DFT results

[r2SCAN+U with independent particles and G0W0's gap] rutile manganese difluoride, structure from r2SCAN with a Hubbard U correction: clamped-ion dielectric permittivity ε(∞) = 2.15; vs expt.: electronic permittivity 2.25 (rutile, single crystal, along c, infrared reflectivity)
[DFT-PBEsol] B32 lithium aluminide: heat of formation = -0.2 eV per atom; vs expt.: formation enthalpy -48.1 kJ/mol (298 K)
[rev-vdW-DF2] γ-cesium lead triiodide (Pnma): atomic volume = 47 Å3/atom; vs expt.: volume 44.51 Å³/atom (295 K, diffraction)
[PBE0] delta3-molybdenum mononitride: heat of formation = -0.4 eV per atom; vs expt.: MoN (phase not stated): formation enthalpy -70 kJ/mol
[DFT-PBE] silicon-I: clamped-ion dielectric permittivity ε(∞) = 13.0; vs expt.: electronic permittivity 11.8 (square of refractive index, optical refractive index)
[PBE+D3] inverse spinel CuFe2O4 (Imma) (remark: D3 may have made this false): heat of formation = -1.1 eV per atom; vs expt.: CuFe2O4 (phase not stated): formation enthalpy -230.69 kcal/mol, or -1.4291 eV/atom (single crystal, 298 K)
[LAK] pyrochlore O7Sn2Ta2, at the r2SCAN geometry: calculated minimum vertical gap between the valence and conduction bands = 1.85 eV
[revTPSS] rhombohedral LAO: heat of formation = -3.4 eV per atom; vs expt.: formation enthalpy -1801.6 kJ/mol, or -3.7345 eV/atom (perovskite, 298 K)
[DFT-PBE] KClO4 (Pnma): heat of formation = -0.6 eV per atom; vs expt.: formation enthalpy -433.46 kJ/mol (298 K)
[MACE-MPA-0 (a learned potential that was trained on PBE), at its own relaxed structure and not DFT's] 1T-vanadium dichloride: atomic volume = 25 Å3/atom
[r2SCAN+rVV10] antimony sulfobromide (Pnma): atomic volume = 27 Å3/atom; vs expt.: volume 26.75 Å³/atom (diffraction)
[revPBE] chalcopyrite CuGaS2 (I-42d) (remark: without LO-TO splitting): highest Γ-point phonon frequency = 330 1/cm; vs expt.: highest zone-centre phonon 372 cm⁻¹ (chalcopyrite, Raman spectroscopy)
[G₀W₀@r2SCAN] BeAl2O4 (Pnma), on the r2SCAN structure: calculated minimum vertical gap between the valence and conduction bands = 9.98 eV; vs expt.: band gap 9.0 eV (single crystal, 300 K, estimate from VUV reflection and luminescence excitation spectra)
[BLYP] layered LiCoO2 (R-3m): calculated minimum vertical gap between the valence and conduction bands = 1.18 eV
[revTPSS] spinel Cr2Se4Zn: net spin moment = 0.9 μ_B/atom; vs expt.: saturation moment per atom 0.8571 μB (spinel, 2 K, magnetisation)
[revPBE] stannite copper cadmium tin selenide (I-42m): calculated band gap = 0.0 eV; vs expt.: band gap 0.9 eV (stannite, 298 K)
[DFT (LDA)] luberoite (Pt5Se4): a-axis lattice constant = 6.530 Å, unit-cell parameter b = 4.594 Å, cell parameter along the c axis = 11.019 Å, crystallographic angle β = 101.38 degrees; vs expt.: a = 6.584, b = 4.602, c = 11.1 Å (single crystal, X-ray diffraction, on the paper's own axes)
[BEEF-vdW] chromium gallium carbide (P63/mmc): a-axis lattice constant = 2.886 Å, cell parameter along the c axis = 12.595 Å; vs expt.: a = 2.88, c = 12.61 Å
[PBE+D3] K6P5S20Yb3 (C2/c): heat of formation = -1.0 eV per atom
[LAK] BaCuFSe (P4/nmm): atomic volume = 21 Å3/atom
[rev-vdW-DF2] hexagonal lanthanum oxysulfide (P-3m1): heat of formation = -3.3 eV per atom; vs expt.: formation enthalpy -1724 kJ/mol (powder, average of compiled experimental values)
[revTPSS] forsterite (magnesium orthosilicate): elastic constant C33 = 316 GPa, elastic constant C44 = 78.7 GPa, elastic constant C66 = 66.6 GPa
[BLYP] beryllium telluride (F-43m): isotropic modulus of rigidity = 39.4 GPa, polycrystalline elastic modulus E = 93.9 GPa, polycrystalline Poisson's ratio ν = 0.192, elastic constant C11 = 91.0 GPa, elastic constant C12 = 30.7 GPa, elastic constant C13 = 30.7 GPa; vs expt.: BeTe (F-43m): C11 89 GPa (film, Raman frequencies of folded acoustic phonons)
[DD-RSH-CAM] half-Heusler DyNiSb, at the r2SCAN geometry (remark: 4f levels left out): calculated minimum vertical gap between the valence and conduction bands = 1.35 eV